{"formula": "Hf1 Pt1 S2 Se2", "sg": "Cm", "xc": "rev-vdW-DF2", "volume [Å³/atom]": 21.8}
{"formula": "Ti3WN2", "sg": "Imma", "xc": "HSE12+SOC", "volume [Å³/atom]": 12.0}
{"formula": "magnesium platinum zinc silicide (Mg3Pt2ZnSi2)", "sg": "P3m1", "xc": "HSE06", "volume [Å³/atom]": 16.3}
{"formula": "Al1 Ba1 In1 Se2 Te2", "sg": "Ama2", "xc": "r²SCAN", "volume [Å³/atom]": 34.5}
{"formula": "intermetallic Au2Ag", "sg": "Immm", "xc": "LDA", "volume [Å³/atom]": 16.6}
{"formula": "intermetallic ZrRu2Sn", "sg": "Fm-3m", "xc": "PBEsol", "volume [Å³/atom]": 16.4}
{"formula": "iridium gallium sulfide (IrGaS)", "sg": "Pmn21", "xc": "MS2", "volume [Å³/atom]": 16.0}
{"formula": "ordered AlSb0.75As0.25", "sg": "Pm-3m", "xc": "PBEsol", "volume [Å³/atom]": 21.9}
{"formula": "CaCuNiP2", "sg": "I-4m2", "xc": "PET-OMat-S (machine-learned potential)", "volume [Å³/atom]": 14.9}
{"formula": "CdTiRuIr", "sg": "Imm2", "xc": "r²SCAN", "volume [Å³/atom]": 15.4}
{"formula": "tantalum oxide (TaO)", "sg": "P4/nmm", "expt.": "TaO (Fm-3m): volume = 10.50 Å³/atom (diffraction)", "xc": "optB88-vdW", "volume [Å³/atom]": 11.5}
{"formula": "TaMo4", "sg": "R-3m", "xc": "HSE06", "volume [Å³/atom]": 15.9}
{"formula": "Mg2CdPt3Zn2", "sg": "Immm", "xc": "r²SCAN+rVV10", "volume [Å³/atom]": 15.4}
{"formula": "ordered Hf0.5Zr0.5S2", "sg": "C2/m", "case": "ε_[010] = -4.5%, uniaxial", "xc": "r²SCAN+D3(BJ)", "volume [Å³/atom]": 22.3}
{"formula": "ordered In0.25Ga0.75Sb", "sg": "R3m", "xc": "PBEsol", "volume [Å³/atom]": 30.1}
{"formula": "intermetallic Mg2RuIn", "sg": "Imm2", "xc": "r²SCAN", "volume [Å³/atom]": 17.5}
{"formula": "intermetallic LaAu2Ga2", "sg": "I4/mmm", "xc": "PBEsol", "volume [Å³/atom]": 20.3}
{"formula": "trigonal BaSi2", "sg": "P-3m1", "case": "-1.2% uniaxial strain along [0001]", "expt.": "unstrained BaSi2 (P-3m1): volume = 25.20 Å³/atom (diffraction)", "xc": "HSE06", "volume [Å³/atom]": 25.2}
{"formula": "Al3InS6", "sg": "R3", "xc": "HSE06", "volume [Å³/atom]": 18.2}
{"formula": "AlIn2Se2P2", "sg": "C2/m", "xc": "LDA", "volume [Å³/atom]": 21.0}
{"formula": "VFe4AlPb2", "sg": "R-3m", "xc": "r²SCAN", "volume [Å³/atom]": 13.7}
{"formula": "Cl3 P1", "sg": "P63", "xc": "PBEsol+D3(BJ)", "volume [Å³/atom]": 25.8}
{"formula": "As2 B3 Sb1", "sg": "P3m1", "xc": "LDA", "volume [Å³/atom]": 14.6}
{"formula": "rhombohedral WS2", "expt.": "volume = 17.74 Å³/atom (diffraction)", "xc": "GFN1-xTB (tight binding)", "remark": "doubtful: it relaxed to a cell whose proportions differ from the given one's by over 8%", "volume [Å³/atom]": 17.0}
{"formula": "hafnium palladium nickel germanide (HfPdNi2Ge2)", "sg": "P4mm", "case": "(001) in-plane biaxial strain of +3%", "xc": "LDA", "volume [Å³/atom]": 14.3}
{"formula": "C15 ZrCo2", "case": "ε_[001] = -1.6%, uniaxial", "expt.": "unstrained ZrCo2 (Fd-3m): volume = 13.89 Å³/atom (diffraction)", "xc": "EAM (force field)", "volume [Å³/atom]": 13.8}
{"formula": "Ga2NSb", "sg": "Pmc21", "case": "-2.4% uniaxial strain along [100]", "xc": "HSE06", "volume [Å³/atom]": 18.5}
{"formula": "intermetallic VRu2Ga", "sg": "Fm-3m", "xc": "MS-PBEl", "volume [Å³/atom]": 13.4}
{"formula": "Ag", "sg": "Fm-3m", "case": "ε_[111] = -0.8%, uniaxial", "expt.": "unstrained Ag (Fm-3m): volume = 17.05 Å³/atom (293 K, diffraction)", "xc": "CHGNet 0.3.0 (machine-learned potential)", "volume [Å³/atom]": 17.9}
{"formula": "intermetallic HfCu5Al4", "sg": "P4/mmm", "xc": "r²SCAN+SOC", "volume [Å³/atom]": 13.6}
{"formula": "Al1 As1 P1 Y1", "sg": "Cc", "xc": "PBEsol", "volume [Å³/atom]": 21.5}
{"formula": "cesium silver arsenide (Cs2AgAs)", "sg": "Cmcm", "case": "(001) in-plane biaxial strain of +1.5%", "xc": "r²SCAN+D4", "volume [Å³/atom]": 37.0}